Simulation summary

HSE06 run on cation-ordered rock-salt lithium orthoniobate finished: calculated electronic band gap = 5.65 eV
r²SCAN run on BaSr3Ti4O12 (Cm) finished: E_f = -3.44 eV per atom
r2SCAN+rVV10 run on MnNaP (P4/nmm) finished: calculated density = 3.27 g cm⁻³, energy relative to competing phases = -145 meV per atom, cohesive energy of the solid = 3.41 eV per atom; vs experimental value: density = 3.13 g/cm³ (Cu2Sb type, measured density)
r2SCAN, on the structure from HSE06, of the electrons alone, at long wavelengths run on Mg7H12F2 (Cm) finished: n_r2SCAN = 1.534, r2SCAN birefringence = 0.193
HSE06 run on AuLiI4 (P21/c) finished: calculated electronic band gap = 1.18 eV
HSE06 run on calcium thiocyanate (P21/c) finished: calculated minimum direct energy gap = 4.75 eV
r²SCAN run on CaAl2Si2 (P-3m1) finished: atomic volume = 21.0 Å³ per atom; vs experimental value: volume = 21.11 Å³/atom (diffraction)
r²SCAN run on Na3PO4 (P213) finished: electronic part of the relative permittivity (εel) = 2.29, minimum optical vibrational frequency = -88 cm⁻¹, frequency of the highest optical mode at the Γ point (LO–TO splitting included) = 1136 cm⁻¹